Formula	Symmetry	System	Functional	Average volume per atom [Å³/atom]	lab value
triclinic Y₅AlSi₆O₂₁	P1, No. 1	-	PBE0	12.2	-
Cs2In2Sb3	C2/m	-	r2SCAN+rVV10	41.5	-
hexagonal ordered Ta₀.₇₅Nb₀.₂₅N	P-6m2, No. 187	-	r²SCAN	10.8	-
Ag2Ta4O11	R-3c	-	r2SCAN+rVV10	12.0	-
cubic Ti₃O₃N	Pm-3m, No. 221	-	r2SCAN+rVV10	9.9	-
orthorhombic In₈Ga₃N₁₁	Cmc2₁, No. 36	-	r²SCAN	14.3	-
KBa7Bi2SbTe3	P21/m	-	r2SCAN+rVV10	44.4	-
rhombohedral Zn₆SbBrO₁₂	R-3, No. 148	-	r2SCAN+rVV10	11.0	-
V3Fe3Si2	R32	-	r²SCAN	11.9	-
chalcopyrite BeSiN₂	I-42d, No. 122	-	r²SCAN	8.3	BeSiN2 (Pna21): volume 8.36 Å³/atom (diffraction)
monoclinic Cu₂Al₂HTe₄	C2, No. 5	non-spin-polarized	r2SCAN+rVV10	23.8	-
monoclinic Sn₂Ta₂O₇	P2/c, No. 13	-	r²SCAN	15.6	Sn2Ta2O7 (Fd-3m): volume 13.08 Å³/atom (diffraction)
monoclinic LiSr₂Mg₂GaN₄	C2/m, No. 12	-	r²SCAN	13.6	-
orthorhombic VCoSb	Pmm2, No. 25	-	r²SCAN	16.3	-
rhombohedral Cd₂(NH₃)F₄	R-3m, No. 166	-	r2SCAN+rVV10	10.9	-
monoclinic CaY₂HfSe₆	C2/m, No. 12	-	r2SCANh	28.6	-
orthorhombic GdAlO₃	Pnma, No. 62	-	r²SCAN	12.8	-
hexagonal Hf₇Al₃B₂₀	P6/mmm, No. 191	-	GGA-PBEsol	9.4	-
trigonal ordered Co₃Ge₀.₅Si₀.₅	P-3m1, No. 164	-	r²SCAN	11.0	-
NaCaMgZrCo3Si3	P4/nmm	-	r2SCAN+rVV10	17.9	-
Zr3MoSi4O16	Pmm2	-	r²SCAN	10.8	-
MgMn4N5	I4/m	-	r²SCAN	9.2	-
orthorhombic Rb₂O₂	Immm, No. 71	-	HSE	22.5	-
monoclinic ordered Ga₀.₇₅Al₁.₂₅O₃	C2/m, No. 12	-	HSE	9.6	-
rhombohedral Be₃ScN₃	R-3, No. 148	-	r²SCAN	8.3	-
SbAsSeS2	Pnma	-	r2SCAN+D4	25.2	-
YPd5Bi2	I4/mmm	-	r²SCAN	21.5	-
rhombohedral RbZr₄N₅	R-3m, No. 166	-	r²SCAN	13.7	-
triclinic Lu₃Mg₂GaGe₂O₁₂	P1, No. 1	-	r²SCAN	10.3	-
CsRh4Ge2As	P4/nmm	-	GGA-PBEsol	20.4	-
rhombohedral Bi₁₂In₁₉IrO₄₈	R-3, No. 148	-	r2SCANh	14.6	-
CsBiTe2	P-3m1	-	r2SCAN+rVV10	40.6	-